{"compound": "tetragonal TaNb2Au3", "space_group": "P4/mmm", "system": "on the lattice of TaNb2Rh3", "method": "PBEsol", "calculated band gap [eV]": 0.00}
{"compound": "NiAuAl2", "space_group": "P3m1", "method": "OFR2", "formation energy [eV per atom]": -0.13}
{"compound": "monoclinic In3GaAs3Sb", "space_group": "Pm", "method": "PBEsol", "volume [Å³ per atom]": 28.3}
{"compound": "cubic ZrPtPdMg", "space_group": "F-43m", "method": "rSCAN", "formation energy [eV per atom]": -0.90}
{"compound": "MgZn4S3Se2", "space_group": "R3m", "method": "r2SCAN", "volume [Å³ per atom]": 21.4}
{"compound": "cubic Mg6Al2N", "space_group": "Fm-3m", "system": "on the lattice of Mg6In2N", "method": "HSEsol+SOC", "calculated band gap [eV]": 0.00}
{"compound": "CsRbAs2F8", "space_group": "C2", "method": "MS0", "volume [Å³ per atom]": 20.2}
{"compound": "rhombohedral Pt2Au3", "space_group": "R-3m", "system": "+2% biaxial strain in the (0001) plane", "method": "OFR2", "calculated band gap [eV]": 0.00}
{"compound": "rhombohedral Y2OH4", "space_group": "R-3m", "method": "WC", "hole mass (harmonic mean over directions) [m_e]": 0.096}
{"compound": "tetragonal tungsten tetrachloride oxide", "space_group": "I4", "system": "+0.5% biaxial strain in the (001) plane", "method": "LDA", "volume [Å³ per atom]": 20.8, "experiment": "unstrained WOCl4 (I4): volume 23.94 Å³/atom (diffraction)"}
{"compound": "orthorhombic AlNb2C2", "space_group": "Immm", "system": "on the lattice of ZrNb2C2", "method": "HSE06", "lowest optical phonon at the zone centre (negative if imaginary) [cm⁻¹]": 96.14}
{"compound": "trigonal Pd2AuSbSn", "space_group": "P3m1", "method": "PBEsol", "Drude plasma energy (mean over directions) [eV]": 5.381, "Drude plasma energy (in the basal plane) [eV]": 5.529, "Drude plasma energy (along c) [eV]": 5.071, "resistivity times mean free path, ρλ (mean over directions) [10⁻¹⁶ Ω m²]": 12.80, "resistivity times mean free path, ρλ (in the basal plane) [10⁻¹⁶ Ω m²]": 12.33, "resistivity times mean free path, ρλ (along c) [10⁻¹⁶ Ω m²]": 13.87}
{"compound": "triclinic Ca4Sn6AlZn", "space_group": "P1", "method": "PET-OMat-S (machine-learned potential)", "shear modulus (Hill average) [GPa]": 13.29, "Young's modulus (Hill average) [GPa]": 35.96, "highest zone-centre vibration of the computed cell [cm⁻¹]": 224.1, "energy of mixing from Ca2Sn3Al and Ca2Sn3Zn in the Cm structure [meV/atom]": -0.440, "Poisson's ratio (Hill average)": 0.353, "longitudinal speed of sound in a polycrystal [km/s]": 3.436}
{"compound": "tetragonal CaAlSi", "space_group": "I41md", "method": "PBEsol", "resistivity times mean free path, ρλ (in the basal plane) [10⁻¹⁶ Ω m²]": 18.07, "resistivity times mean free path, ρλ (along c) [10⁻¹⁶ Ω m²]": 20.11, "Poisson's ratio (Hill average)": 0.221, "longitudinal speed of sound in a polycrystal [km/s]": 7.077, "transverse speed of sound in a polycrystal [km/s]": 4.237, "elastic Debye temperature [K]": 501.9}
{"compound": "Mg3BN3", "space_group": "P4/mmm", "system": "+3% biaxial strain in the (001) plane", "method": "HSE06", "calculated band gap [eV]": 1.05}
{"compound": "BaAuGa3", "space_group": "I4mm", "method": "PET-MAD-S 1.6 (machine-learned potential)", "elastic constant C44 [GPa]": 38.57, "Poisson's ratio (Hill average)": 0.279, "longitudinal speed of sound in a polycrystal [km/s]": 3.558, "transverse speed of sound in a polycrystal [km/s]": 1.969, "elastic Debye temperature [K]": 230.8}
{"compound": "ZrAl3-type Pd3In", "system": "-2% biaxial strain in the (100) plane", "method": "OFR2", "calculated band gap [eV]": 0.00}
{"compound": "CsCl-type ruthenium monoaluminide", "method": "r2SCAN+rVV10", "volume [Å³ per atom]": 13.2, "experiment": "volume 13.39 Å³/atom (diffraction)"}
{"compound": "Sc2InGa2N5", "space_group": "C2/m", "method": "PBEsol", "static dielectric constant": 73.1}
{"compound": "rhombohedral carbon", "space_group": "R-3m", "method": "vdW-DF-C09", "remark": "doubtful: the k-mesh, or the interpolation on it, may be too coarse; without LO-TO splitting", "highest zone-center phonon [cm⁻¹]": 1609, "experiment": "C (diamond, Fd-3m): highest zone-centre phonon 1332 cm⁻¹ (single crystal, Raman)"}
{"compound": "orthorhombic ZrRh", "space_group": "Pnma", "method": "HSE12s", "volume [Å³ per atom]": 17.8, "experiment": "volume 19.66 Å³/atom (diffraction)"}
{"compound": "tetragonal AlNb4", "space_group": "I4/m", "method": "PBEsol", "calculated band gap [eV]": 0.00}
{"compound": "tetragonal K6S2Se", "space_group": "I4/mmm", "method": "r2SCAN", "formation energy [eV per atom]": -1.27}
{"compound": "monoclinic MgZn3S2Se2", "space_group": "Pm", "method": "PBEsol", "formation energy [eV per atom]": -0.88}